Computed values

LaCuSe2 in P21/c by r²SCAN → calculated E_g 1.2 eV
HBO in I41md by HSE → calculated E_g 9.5 eV
SnScLiO4 in Imma by HSE → calculated E_g 4.6 eV
La2CuAs2 in P63/mmc by r²SCAN → calculated E_g 0.0 eV
tetragonal double perovskite GaSr2SbO6 by G0W0 with spin-orbit coupling → calculated E_g 3.9 eV; vs observed: band gap = 3.52 eV (powder, 295 K, diffuse reflectance)
AlSrLiAs2 in Pmc21 by HSE → calculated E_g 1.3 eV
Ba3BeSe4 in I-43m by r²SCAN+rVV10 → calculated E_g 2.3 eV
Hg2Li3CsS4 in I-4m2 by r²SCAN+rVV10 → calculated E_g 1.7 eV
ordered CsI2.5Br0.5 in Pm by HSE → calculated E_g 3.0 eV
K2AgBi in Cmcm by HSE → calculated E_g 1.4 eV
LaAsS in Pnma by HSE → calculated E_g 0.0 eV
Ca2GaTaO6 in P21/c by HSE → calculated E_g 6.1 eV
Sm30O46 in C2/m by HSE (remark: 4f levels left out) → calculated E_g 5.0 eV
K2LiCuTe2 in P-6m2 by HSE → calculated E_g 1.9 eV
UO3H in I4/m by r²SCAN+U → calculated E_g 2.2 eV
BeCuRb2Cl6 in Pc by r²SCAN+rVV10 → calculated E_g 0.8 eV